MS-PBEl gives FeAl in Imma (+2% biaxial strain in the (001) plane) (remark: doubtful: it relaxed to a cell whose proportions differ from the given one's by over 8%) a density of electronic states g(E) within roughly 0.2 eV on either side of the Fermi level of 0.554 states/eV per atom, a mean Fermi speed of 3.988 10⁵ m/s, a degree of spin polarisation around E_F of -35.18 %, a largest atomic spin magnetic moment of 2.169 μ_B, an energy relative to the unstrained structure of 9.975 meV atom⁻¹ and an average in-plane normal stress (+ tensile, − compressive) of 6.113 GPa. When unstrained FeAl (Pm-3m) is measured, the ordered moment is 0 μB (for Fe). RS-DDH gives KSnS3 in No. 2 (-1.5% biaxial strain in the (001) plane) a theoretical smallest direct gap of 3.082 eV. r2SCAN gives Rb2SnCl4Br2 in No. 139 (remark: without LO-TO splitting) a highest-frequency Γ mode without LO–TO splitting of 298 cm-1. PET-MAD-S 1.6 (machine-learned potential) gives Hf2InN in P63/mmc (+3% biaxial strain in the (11-20) plane) a cell volume per atom of 17.6 Å³ per atom. PET-OMat-S (machine-learned potential) predicts that NiInSn in No. 46 has a cell volume per atom of 19.0 Å³ per atom. WC gives SrAgZnSi2 in No. 119 a cell volume per atom of 19.1 Å³ per atom. SevenNet-l3i5 (machine-learned potential) gives Y6C3SeS2 in No. 12 a cell volume per atom of 19.4 Å³ per atom. PBEsol gives K2Sn2Se5S in P1 a cell volume per atom of 30.4 Å³ per atom. r2SCAN predicts that CaLa2CuAl3Ge2 in Amm2 has a cell volume per atom of 22.0 Å³ per atom. HSE06 predicts that YScTi in No. 107 has a theoretical energy band gap of 0.00 eV. PBEsol predicts that HgCd3STe3 in No. 160 has a C44 of 12.48 GPa, a Poisson's ratio (Hill) of 0.356, a polycrystalline longitudinal elastic wave velocity v_l of 3.185 km/s, a speed of sound (shear waves, polycrystal) of 1.507 km/s and a θ_D^el of 159.4 K. PBEsol predicts that Hf2TaCN in No. 160 has an E_f of -1.09 eV/atom. LDA predicts that Rh3Zn in No. 123 has an E_f of -0.14 eV/atom. r2SCAN+D3(BJ)-ATM gives Al2Ga2GeO8 in No. 12 (remark: doubtful: it includes the strain energy of another functional's geometry) a mixing enthalpy with respect to C2/m Ga4GeO8 and C2/m Al4GeO8 of 11.54 meV atom⁻¹. HSE06 predicts that NiTiAl2 in No. 156 has a C13 of 67.88 GPa, a C33 of 243.3 GPa, a C44 of 21.73 GPa, a Poisson's ratio (Hill) of 0.393, a polycrystalline longitudinal elastic wave velocity v_l of 5.792 km/s and a speed of sound (shear waves, polycrystal) of 2.432 km/s. PBEsol predicts that InGa4P5 in No. 119 (on the lattice of InGa4As5) (remark: without LO-TO splitting) has a highest-frequency Γ mode without LO–TO splitting of 330 cm-1.